Benchmark for C8H8N2O (P-1)

Volume
- calculated, r2SCAN+rVV10: 8.84 Å³/atom
- lab: 9.66 Å³/atom (293 K, diffraction)